DFT results

Task: estimate the r2SCAN meta-GGA result for Zr5Pd5Cu2Au8 in P2/c.
Answer: volume 16.9 Å³/atom

Task: estimate the r2SCAN meta-GGA result for Y3Ni8Ge8 in I4/mmm.
Answer: volume 15.2 Å³/atom

Q: What does r2SCAN+rVV10 give for Rb4Ag33Cl2 in P-3?
A: The volume is 22.6 Å³/atom.

Q: What does r2SCAN+rVV10 give for LiGdGe30Te24Se8 in Cm?
A: The volume is 26.5 Å³/atom.

Task: estimate the HSEsol result for Th4CN3 in Pm-3m.
Answer: volume 17.3 Å³/atom

Task: estimate the DFT (PBEsol) result for IrSi2 in Fm-3m.
Answer: volume 15.2 Å³/atom

In the lab, Tm2Ge2O7 (P41212) shows a volume of 12.78 Å³/atom (diffraction).
Task: estimate the r2SCAN meta-GGA result for Tm2Ge2O7 in P41212.
Answer: volume 12.6 Å³/atom

Q: What does r2SCAN+rVV10 give for Cd7(BF4)2S6 in P1 (no spin)?
A: The volume is 18.6 Å³/atom.